Computed values

Crystal	Space group	System	Functional	Remark	Result	experiment
trigonal Sn2Ge7Si3	P3m1, no. 156	strained +4.5% in shear between [1-100] and [11-20]	DFT (PBEsol)	-	energy relative to the unstrained cell 5.383 meV/atom; shear stress 1.450 GPa	-
trigonal SrCaAu2Ga2	P-3m1, no. 164	uniaxial [1-100] strain of -0.75%	hybrid DFT (HSE06)	-	lowest optical phonon at the zone centre (negative if imaginary) 57.83 cm⁻¹	-
BaSr2CaSe2S2	P2/m	-	r²SCAN+D3(BJ)-ATM	-	static dielectric constant 14	-
trigonal BaSi2	P-3m1, no. 164	1 GPa	DFT (PBEsol)	-	bulk modulus 62 GPa	BaSi2 (Pnma): bulk modulus = 27.94 GPa (powder, high-pressure X-ray diffraction)
tetragonal SrSnN2	I-42d, no. 122	-	SOGGA	-	lowest optical phonon at the zone centre (negative if imaginary) 115.8 cm⁻¹	-
rhombohedral NaTaN2	R-3m, no. 166	5 GPa	HSE06@PBE	-	theoretical band gap 2.3 eV	-
cubic Sr2ScAuO6	Fm-3m, no. 225	-	hybrid DFT (HSE06)	without LO-TO splitting	highest zone-center phonon frequency 811 cm⁻¹	-
fluorite-type PtAl2	Fm-3m	+2.4% uniaxial strain along [111], other dimensions held	MEAM (force field)	-	energy relative to the unstrained cell 7.449 meV/atom; uniaxial stress, positive in tension 5.365 GPa	-
tetragonal Al2Se5	I4/m, no. 87	biaxially strained by -0.5% in the (001) plane	r²SCAN+D3(BJ)-ATM	without LO-TO splitting	highest zone-center phonon frequency 418 cm⁻¹	-
monoclinic AuGeSeS2	C2/m, no. 12	-	HSE06+D3(BJ)	-	volume 22 Å³ per atom	-
orthorhombic Hf2CrN3	Immm, no. 71	biaxially strained by -1.5% in the (001) plane	PBEsol+DMFT	-	theoretical band gap 0.0 eV	-
YSc3Al4Pb4	Cm	-	DFT (PBEsol)	-	formation energy -0.3 eV per atom	-
hexagonal Na3AgTe	P63/m, no. 176	-	hybrid DFT (HSE06)	doubtful	density of states within about 0.2 eV of the Fermi level 0.186 states/eV per atom	-
tetragonal ZrGeO4	I41/amd, no. 141	biaxially strained by +1% in the (001) plane	DFT (r2SCAN)	-	lattice constant a 6.779 Å; lattice constant c 6.235 Å; density 5.281 g/cm³; mean distance to the nearest neighbour 1.814 Å; shortest distance from Ge to its first shell of neighbours 1.746 Å; longest distance from Ge to its first shell of neighbours 1.746 Å	unstrained ZrGeO4 (I41/amd): a = 6.694, c = 6.265 Å (powder, X-ray diffraction)
Hg4Ag3	I4/mmm	-	DFT (r2SCAN)	without LO-TO splitting	highest zone-center phonon frequency 132 cm⁻¹	-
tetragonal BaSrCuO2Se	I4/mmm, no. 139	+1.5% biaxial strain in (001), no Poisson relaxation	DFT (PBEsol)	-	density of states within about 0.4 eV of the Fermi level 0.380 states/eV per atom; energy relative to the unstrained cell 5.676 meV/atom; mean in-plane stress, positive in tension 3.057 GPa	-
monoclinic Ta2Fe2MoNi	C2/m, no. 12	-	DFT (PBEsol)	-	volume 13 Å³ per atom	-
Cs2Rb2Au2HCl	P2/m	-	DFT (PBEsol)	-	volume 38 Å³ per atom	-
ZrTe2	Fd-3m	on the lattice of TiTe2	hybrid DFT (HSE06)	-	lowest optical phonon at the zone centre (negative if imaginary) 64.37 cm⁻¹	-
monoclinic InAl3N2P2	Cm, no. 8	fixed InAl3N2As2 cell	DFT (PBEsol)	without LO-TO splitting	highest zone-center phonon frequency 488 cm⁻¹	-
BaPbWO6	P312	-	hybrid DFT (HSE06)	-	formation energy -1.9 eV per atom	-
orthorhombic SrLaCu	Cmcm, no. 63	-	MACE-MPA-0 (machine-learned potential)	doubtful: it relaxed to a cell whose proportions differ from the given one's by over 8%; without LO-TO splitting	highest zone-center phonon frequency 144 cm⁻¹	-
tetragonal MoAu6Zn	P4/mmm, no. 123	-	DFT (PBEsol)	-	formation energy 0.2 eV per atom	-
monoclinic La3Tl3S3TeSe2	Cm, no. 8	-	hybrid DFT (HSE06)	-	mean distance from Se to its 6 nearest neighbours 3.166 Å; mean distance from Te to its 6 nearest neighbours 3.285 Å	-
monoclinic CsK2Rb2F5	C2/m, no. 12	uniaxial [001] strain of -2%	DFT (PBEsol)	-	volume 21 Å³ per atom	-
2H-WS2	P63/mmc, no. 194	-	rVV10	-	lowest optical phonon at the zone centre (negative if imaginary) 23.97 cm⁻¹; mean lattice thermal conductivity at 300 K 104.5 W/(m K); lattice thermal conductivity across the c axis at 300 K 155.1 W/(m K); mean lattice thermal conductivity at 300 K with a single isotope of each element 139.8 W/(m K)	thermal conductivity = 53 W/(m K) (bilayer), thermal conductivity = 124 W/(m K) (in the basal plane, 295 K)
cubic Hf3Au	Pm-3n, no. 223	-	hybrid DFT (HSE06)	without LO-TO splitting	highest zone-center phonon frequency 210 cm⁻¹	-
trigonal Rb6Te2SeS	P3, no. 143	-	DFT (PBEsol)	-	lowest optical phonon at the zone centre (negative if imaginary) 49.75 cm⁻¹; mean electronic relative permittivity 3.971; long-wavelength refractive index (mean over directions) 1.993	-
Ag2Ga2SeSTe2	C2	+0.5% biaxial strain in the (001) plane	DFT (PBEsol)	-	lowest optical phonon at the zone centre (negative if imaginary) 27.87 cm⁻¹	-
rhombohedral NaAlSn2O6	R3, no. 146	-	DFT (r2SCAN)	-	hole mass (harmonic mean over directions) 3.137 m_e; highest zone-centre vibration of the computed cell 747.0 cm⁻¹	-
LiTiRhPb	F-43m	on the lattice of LiZrRhPb	DFT (PBEsol)	doubtful	static dielectric constant 43	-
ZrMo2AlN4	P3m1	on the lattice of WMo2AlN4	AM05	-	density of states within about 0.2 eV of the Fermi level 0.520 states/eV per atom	-